Simulation summary

According to DFT (PBE), tetragonal Np₂O₂Sn (I4/mmm) has an atomic volume of 19 Å³ per atom.

According to r2SCAN+rVV10, trigonal ILaSn (P3̄m1) has an atomic volume of 37 Å³ per atom.

According to r2SCAN+rVV10, monoclinic Ga₃Hg₂InTe₈ (C2) has an atomic volume of 33 Å³ per atom.

According to DFT (r2SCAN), tetragonal Ge₂NaRu₂ (I4/mmm) has an atomic volume of 18 Å³ per atom.

At the BEEF-vdW level, cubic AlMn₂Mo (Fm3̄m) shows an atomic volume of 13 Å³ per atom.

According to DFT (PBE), tetragonal BaO₅PdY₂ (P4/mbm) has an atomic volume of 14 Å³ per atom. Experimentally, it has a volume of 13.78 Å³/atom (diffraction).

According to DFT (r2SCAN), TlBa2TaO6 (C2/m) has an atomic volume of 15 Å³ per atom.

At the r2SCAN+rVV10 level, triclinic Sr(H₂PO₄)₂·H₂O (P1̄) shows an atomic volume of 11 Å³ per atom. In experiments on it, the volume is 10.60 Å³/atom (diffraction).

At the DFT (r2SCAN) level, monoclinic CaCoFe₂O₆ (C2) shows an atomic volume of 12 Å³ per atom.

At the r2SCAN+rVV10 level, LaBiO2Te (Pnma) shows an atomic volume of 21 Å³ per atom.

At the PBE+U level, rhombohedral AuF₆Ni (R3̄) shows an atomic volume of 14 Å³ per atom.

According to hybrid DFT (HSE06), tetragonal B₂CaH₈ (P4̄n2) has an atomic volume of 11 Å³ per atom.

According to DFT (r2SCAN), rhombohedral Br₂Ni₂Te (R3m) has an atomic volume of 23 Å³ per atom.

At the r2SCAN+rVV10 level, monoclinic MgP₄ (P2₁/c) shows an atomic volume of 20 Å³ per atom. Experimentally, it has a volume of 19.46 Å³/atom (diffraction).

At the DFT (PBE) level, SrCaNH (F-43m) shows an atomic volume of 18 Å³ per atom.

At the r2SCAN+rVV10 level, YFeI (P4/nmm) shows an atomic volume of 26 Å³ per atom.

At the r2SCAN+U level, monoclinic F₁₂V₅ (P2) shows an atomic volume of 12 Å³ per atom.

At the DFT (r2SCAN) level, Rh2VSn (I4/mmm) shows an atomic volume of 15 Å³ per atom. In the lab, it shows a volume of 15.04 Å³/atom (diffraction).

At the DFT (r2SCAN) level, Fe3OsSb8 (P2/m) shows an atomic volume of 21 Å³ per atom.

At the r2SCAN+U level, monoclinic F₁₀Mn₃Ni₂ (C2/m) shows an atomic volume of 12 Å³ per atom.

According to r2SCAN+rVV10, Sb3As (R3) has an atomic volume of 30 Å³ per atom.

According to DFT (r2SCAN), orthorhombic GeP₂ (Pnma) has an atomic volume of 23 Å³ per atom.

At the r2SCAN+rVV10 level, monoclinic Ag₃AuTe₂ (Pc) shows an atomic volume of 24 Å³ per atom. Measurements on Ag3AuTe2 (I4132) find a volume of 23.30 Å³/atom (diffraction).

According to r2SCAN+D3, orthorhombic Ca(OH)₂·H₂O (Pmc2₁) has an atomic volume of 8 Å³ per atom.

According to r2SCAN+D4, orthorhombic BFO (Pbca) has an atomic volume of 9 Å³ per atom.

According to hybrid DFT (HSE06), monoclinic AuBi₂O₄Rb (C2) has an atomic volume of 25 Å³ per atom.

According to r2SCAN+rVV10, orthorhombic Cl₃PbRb (Pnma) has an atomic volume of 30 Å³ per atom.

According to r2SCAN+rVV10, orthorhombic AsRhTe (Pmn2₁) has an atomic volume of 20 Å³ per atom.

According to DFT (PBE), Zn2TaN3 (Cmc21) has an atomic volume of 13 Å³ per atom.

According to DFT (PBE), tetragonal Ca₅Sn (I4/mcm) has an atomic volume of 38 Å³ per atom.

According to DFT (r2SCAN), orthorhombic Ca₁₃Ni₂Zn₄ (Immm) has an atomic volume of 32 Å³ per atom.

At the r2SCAN0 level, cubic BeCsF₃ (Pm3̄m) shows an atomic volume of 13 Å³ per atom. Measurements on BeCsF3 (Pnma) find a volume of 18.54 Å³/atom (diffraction).